Simulation summary

trigonal CdPbSSe(11-20) surface in No. 156, 8.1 Å slab; GGA-PBE; ionization potential 5.4 eV
Bi2Sb2STeSe4 in Pm, sheet, 1 layer; LDA (remark: doubtful); ionization potential 5.8 eV
anatase titanium(IV) oxide; GGA-PBEsol; calculated energy gap 2.1 eV [experimental value: optical gap 3.2 eV (the edge, not the first allowed direct transition, at room temperature, by optical absorption)]
trigonal CdMgO3Zn in No. 156; HSE06@PBE; calculated maximum gap around the Fermi energy 1.991 eV; calculated E_LUMO − E_HOMO 1.991 eV
Ag2NiSn in P4/nmm; SevenNet-l3i5 (machine-learned potential) (remark: doubtful: it relaxed to a cell whose proportions differ from the given one's by over 8%); bulk modulus B_0 89 GPa
beta-mercury(II) sulfide(110) surface in No. 216, 16.7 Å slab; vdW-DF-cx; calculated smallest direct gap 0.269 eV [experimental value: HgS (F-43m): optical gap 0.54 eV (film, absorption edge from transmission and reflection)]
C40 tantalum digermanide(0001) surface, 9.1 Å slab; GGA-PBE; near-Fermi-level density of states (DOS, window half-width ≈ 0.2 eV) 0.818 states/eV per atom
Ti3W3Al2C4 in P-3m1, neutral Ti vacancy (6-fold site), 48-atom cell, from the pure elements; r²SCAN; E_f 5.9 eV
monoclinic ordered Ba0.5Sr0.5AlAs in No. 6, neutral Al vacancy (site 1 of 2), 24 atoms per supercell, pure elements as reference; GGA-PBEsol (remark: doubtful); E_f -0.2 eV
orthorhombic platinum monosilicide(100) surface in No. 62, 11.3 Å slab; RPBE; near-Fermi-level density of states (DOS, window half-width ≈ 0.2 eV) 0.290 states/eV per atom
tetragonal AlAsTe2Zr2 in No. 115; rSCAN; near-Fermi-level density of states (DOS, window half-width ≈ 0.4 eV) 0.200 states/eV per atom
hexagonal iron monogermanide(10-10) surface, 14.3 Å slab; GGA-PBE; mean NN distance 2.450 Å; slab thickness d between the centres of the outermost atoms 13.00 Å; shortest interatomic contact 2.381 Å
rhombohedral ordered Cd0.2Mg0.8Se0.2Te0.8 in No. 166, neutral Li interstitial, 30 atoms per supercell, pure elements as reference; LDA (remark: doubtful: it includes the strain energy of another functional's geometry); E_f -1.0 eV
Pt2Si in Pnma, (010) surface, 7.3 Å film; GGA-PBEsol; surface formation energy 1.8 J/m²
orthorhombic CMoW(010) surface in No. 33, 6.1 Å slab; r²SCAN (remark: doubtful: it includes the strain energy of another functional's geometry); surface formation energy 3.2 J/m²
monoclinic BiBr2P2V in No. 6, sheet, 1 ML; r²SCAN; largest on-site spin moment 0.744 μ_B
orthorhombic cobalt monophosphide(100) surface in No. 62, 10.0 Å slab; LDA (remark: doubtful: it includes the strain energy of another functional's geometry); surface formation energy 2.7 J/m²
rhombohedral CrTe2Zn(11-20) surface in No. 166, 3.9 Å slab; LDA (remark: not the ground state); near-Fermi-level density of states (DOS, window half-width ≈ 0.2 eV) 0.418 states/eV per atom; spin polarization near E_F 99.39 %; largest on-site spin moment 3.634 μ_B
monoclinic InN3Sc2(100) surface in No. 12, 9.5 Å slab; GGA-PBE; E_vac − E_CBM 3.7 eV
molybdenum(IV) telluride, sheet; r²SCAN; E_vac − E_F 4.7 eV
monoclinic HfSe4Ta in No. 10, sheet, thickness of 2 layers; LDA; near-Fermi-level density of states (DOS, window half-width ≈ 0.2 eV) 0.378 states/eV per atom
rhombohedral gallium monosulfide in No. 160, sheet, thickness of 4 layers; r²SCAN; E_vac − E_CBM 3.9 eV
zinc-blende ZnSe in F-43m; PET-OMat-S+D3(BJ) (machine-learned potential); atomic volume 23 Å³ per atom [experimental value: volume 22.76 Å³/atom (diffraction)]
anti-CdI2-type Ti2O in P-3m1, (11-20) surface, 7.4 Å film; GGA-PBE; mean NN distance 2.034 Å; slab thickness d between the centres of the outermost atoms 5.779 Å; shortest interatomic contact 1.969 Å
orthorhombic cobalt monoboride(100) surface in No. 62, 7.7 Å slab; GGA-PBE; surface formation energy 3.0 J/m²
triclinic MgO4Sn3 in No. 2; MACE-MPA-0 (machine-learned potential); atomic volume 19 Å³ per atom
zinc-blende tin monocarbide; PBE0; calculated maximum gap around the Fermi energy 2.491 eV; calculated E_LUMO − E_HOMO 2.491 eV
monoclinic S4SnV in No. 10, sheet, thickness of 2 layers; vdW-DF-cx; magnetic moment 0.1 μ_B/atom
Fe4B3 in C2/c, (001) surface, 7.5 Å film; r²SCAN; near-Fermi-level density of states (DOS, window half-width ≈ 0.2 eV) 0.465 states/eV per atom; spin polarization near E_F -12.54 %; largest on-site spin moment 2.791 μ_B
β-trisilicon tetranitride, O substituting for N (site 2 of 2), doped with 3.12% oxygen; PBE+D3(BJ) (remark: doubtful); total spin magnetic moment of the cell 0.000 μ_B; largest on-site spin moment 0.000 μ_B
tetragonal BaO6PbZr2 in No. 123; GGA-PBEsol; atomic volume 14 Å³ per atom
alpha-PbO2-type GeO2 in Pbcn, (010) surface, 5.4 Å film; GGA-PBE; ionization potential 7.7 eV